With PET-MAD-S 1.6 (machine-learned potential), we obtain for ordered Cd$_{0.2}$Hg$_{0.8}$Se$_{0.2}$S$_{0.2}$Te$_{0.6}$ (Pm, No. 6) an average volume per atom of 32.3 Å³ per atom.
With PBEsol, we obtain for Pd8AuIn2 (Immm) an average volume per atom of 16.2 Å³ per atom.
Calculations on Mo$_4$WAl (C2/m, No. 12) with r²SCAN yield an average volume per atom of 15.5 Å³ per atom.
Calculations on CdCl2 (Fdd2) with r²SCAN yield an average volume per atom of 30.1 Å³ per atom. Experiment gives CdCl2 (R-3m) a volume of 24.94 Å³/atom (diffraction).
Calculations on La$_4$MgIn$_3$ (R$\bar{3}$m, No. 166) with r²SCAN yield an average volume per atom of 31.2 Å³ per atom.
With PET-MAD-S 1.6 (machine-learned potential), we obtain for ordered SnS$_{0.2}$Te$_{0.8}$ (R$\bar{3}$m, No. 166) an average volume per atom of 30.8 Å³ per atom.
Calculations on Li$_5$RuO$_4$ (C2/m, No. 12) with HSE06 yield an average volume per atom of 10.0 Å³ per atom.
With PET-OMat-S (machine-learned potential), we obtain for Nb$_3$AsP$_2$ (Fdd2, No. 43) an average volume per atom of 16.7 Å³ per atom.
With r²SCAN+D3(BJ), we obtain for Zr$_2$VSe$_6$ (R$\bar{3}$, No. 148) an average volume per atom of 23.8 Å³ per atom.
Calculations on YNi$_2$Ga (P6$_3$/mmc, No. 194) with MACE-MPA-0 (machine-learned potential) yield an average volume per atom of 16.7 Å³ per atom.
Calculations on Pb3SSeTe (C2/m) with HISS yield an average volume per atom of 29.8 Å³ per atom.
Calculations on CuIn2 (Fm-3m) with PBEsol yield an average volume per atom of 20.4 Å³ per atom.
With WC, we obtain for Pd$_4$Cu$_5$ (I4/mmm, No. 139) an average volume per atom of 12.9 Å³ per atom.
With rev-vdW-DF2, we obtain for WV2MoSe8 (Cm) an average volume per atom of 20.0 Å³ per atom.
With SevenNet-0 (machine-learned potential), we obtain for ScIn3Si4O14 (R-3m) an average volume per atom of 9.8 Å³ per atom.
With EAM (force field), we obtain for Co$_5$Pt$_2$ (C2/m, No. 12) an average volume per atom of 12.0 Å³ per atom.